Computed values

r2SCAN+rVV10 run on C4H4O4Pb (space group P21/c) finished: mdh* = 3.5 m0, Nv at room temperature = 1.6e+20 per cm³, valence-band separation Ev1 − Ev2 = 0.00 eV
r²SCAN run on CaAcOsO6 (space group P312) finished: electronic density of states N(EF) with SO coupling = 0.43 per eV per atom
r²SCAN run on HfAu6Zn5 (space group P2/m) finished: hyperbolic spectral bandwidth Δ(ħω) = 0.00 eV, average interband ε₂ between 800 and 2500 nm = 59
r2SCAN+U run on CsCaTiF6 (space group C2/m) finished: Ti–F nearest-neighbor distance = 1.95 Å, Ca–F nearest-neighbor distance = 2.22 Å, Cs–F nearest-neighbor distance = 3.12 Å
HSE06 run on vacancy-ordered double perovskite Rb2TeCl6 (space group Fm-3m) finished: theoretical minimum vertical gap between the valence and conduction bands = 3.45 eV, theoretical band gap including spin-orbit coupling = 3.06 eV, theoretical direct band gap with SOC = 3.34 eV; vs measured: optical gap = 2.38 eV (300 K, diffuse reflectance)
r²SCAN run on HfTa5B4 (space group P4/m) finished: average interband ε₂ between 800 and 2500 nm = 28
r²SCAN run on Pr2Fe2O3Se2 (space group I4/mmm) finished: bulk modulus K = 89 GPa
r²SCAN run on CaAgGa2 (space group Pnma) finished: average interband ε₂ between 800 and 2500 nm = 22
r²SCAN run on SrNi2GeAs (space group I4mm) finished: average volume of strontium atoms by Bader partitioning = 17.7 Å3, average volume of nickel atoms by Bader partitioning = 14.2 Å3, average volume of germanium atoms by Bader partitioning = 20.2 Å3, average volume of arsenic atoms by Bader partitioning = 22.2 Å3
r²SCAN run on CsMn2P2 (space group I4/mmm) finished: maximum spin moment within an atomic sphere = 3.50 μB; vs measured: ordered moment = 2.94 μB (for Mn, at 3.5 K, by neutron diffraction, on a powder)
r2SCAN+rVV10 run on TlPbBr2Cl (space group Cmcm) finished: average volume of thallium atoms by Bader partitioning = 30.8 Å3, average volume of lead atoms by Bader partitioning = 24.7 Å3, average volume of bromine atoms by Bader partitioning = 37.2 Å3, average volume of chlorine atoms by Bader partitioning = 33.1 Å3
r2SCAN+U+rVV10 run on KCaCoCl5 (space group C2/c) finished: formation energy from the elements = -1.96 eV per atom
r²SCAN run on Pd2AuGe4 (space group R-3m) finished: mean Bader charge on palladium atoms = -0.48 e, mean Bader charge on gold atoms = -0.53 e, mean Bader charge on germanium atoms = 0.37 e
r2SCAN+U+rVV10 run on Cu2SbBr6 (space group C2/m) finished: magnetic moment per atom = 0.11 Bohr magnetons per atom
r2SCAN+rVV10 run on C15H14BrN3O4 (space group P21) finished: C 2p electron count per atom (filled states) = 2.6, DOS-weighted average of E − E_VBM over occupied C 2p states = -5.24 eV, H 1s electron count per atom (filled states) = 0.7, DOS-weighted average of E − E_VBM over occupied H 1s states = -5.83 eV, O 2p electron count per atom (filled states) = 4.4, DOS-weighted average of E − E_VBM over occupied O 2p states = -3.72 eV
r²SCAN run on Pd3GaSn2 (space group Cmcm) finished: Pd 4d electron count per atom (filled states) = 9.3, barycentre of the filled part of the Pd 4d band referenced to the Fermi energy = -3.55 eV, Ga 4s electron count per atom (filled states) = 1.3, barycentre of the filled part of the Ga 4s band referenced to the Fermi energy = -6.48 eV, Ga 4p electron count per atom (filled states) = 1.9, barycentre of the filled part of the Ga 4p band referenced to the Fermi energy = -3.38 eV